When an isolated sheet of Hf2S8SnTi is calculated with HSEsol, the calculated band gap is 1.4 eV.

When Ba2HfO6Zr (P4/mmm) is calculated with HSE06@PBE, the calculated band gap is 5.1 eV.

We ran DFT (LDA) on Hf3O8W (Amm2) and found that its calculated band gap is 0.0 eV.

When BiGaGe2S5 (P3m1) is calculated with DFT-HSE06, the calculated band gap is 0.8 eV.

When ordered Al0.5Ga0.5N (P3m1) is calculated with GW (G0W0 from PBEsol), the calculated band gap is 4.1 eV.

When an isolated sheet of Nb2SSe3Ta2Te4 is calculated with DFT-PBE, the calculated band gap is 0.0 eV.

We ran GW (G0W0 from PBE) on ordered In0.5Ga0.5N (P3m1) and found that its calculated band gap is 0.7 eV. In the lab, In0.5Ga0.5N (alloy, wurtzite, P63mc) shows a band gap of 1.75 eV (film, 295 K, optical absorption).

When BiLi2S4Sc (C2/m) is calculated with DFT (LDA), the calculated band gap is 1.5 eV.

We ran DFT-r2SCAN on GeHf2O8Sn (Cm) and found that its calculated band gap is 3.2 eV.

We ran revPBE on HfKLaO6Ti (F-43m) (at 6 GPa) and found that its calculated band gap is 2.5 eV.

When Bi2Te3 (R-3m) is calculated with LDA (VWN), the calculated band gap is 0.2 eV. In experiments on it, the band gap is 0.15 eV (rhombohedral tetradymite, spectroscopy).

When TiF2Cl2 (Cmmm) (-0.5% biaxial strain in the (010) plane) is calculated with rev-vdW-DF2, the calculated band gap is 1.1 eV.

When Cd3PbTe4 (Amm2) is calculated with AM05 (remark: doubtful: the gap is so narrow that the bands may be crossed or inverted), the calculated band gap is 0.1 eV.

We ran TPSS on Al3CuNiPt (P3m1) and found that its calculated band gap is 0.0 eV.

We ran DFT-PBEsol on CdHg3S2Te2 (Cmm2) and found that its calculated band gap is 0.0 eV.

When Ga4SSe2Te (P3m1) is calculated with GW (G0W0 from PBE), the calculated band gap is 1.3 eV.

We ran DFT-r2SCAN on Ag2O6SbTa (R-3) and found that its calculated band gap is 2.1 eV.

When TiS2 (titanium disulfide) (Fd-3m) (at the lattice parameters of SnS2) is calculated with WC, the calculated band gap is 0.0 eV. In the lab, unstrained TiS2 (1T, P-3m1) shows a band gap of 0.17 eV.

When MnO8SnTa2 (C2/m) (+2.4% isotropic strain within the (100) plane) is calculated with B3LYP, the calculated band gap is 3.4 eV.

We ran PBE0 on orthorhombic barium titanate and found that its calculated band gap is 4.3 eV. Experimentally, BaTiO3 (tetragonal, P4mm) has a band gap of 3.2 eV (approximate).

We ran HSE06@PBE on NbO4Sb (Cmmm) and found that its calculated band gap is 1.4 eV. In experiments on NbO4Sb (Pna21), the band gap is 3.12 eV (powder).

When Li2TeO4 (lithium tellurate) (Cmcm) is calculated with DFT-PBEsol, the calculated band gap is 2.0 eV.

When Hf3ZrS8 (P2/m) is calculated with DFT (LDA), the calculated band gap is 0.6 eV.

When tetragonal PbTiO3 (P4mm) (-0.75% biaxial strain in the (100) plane) is calculated with PBE0, the calculated band gap is 3.6 eV.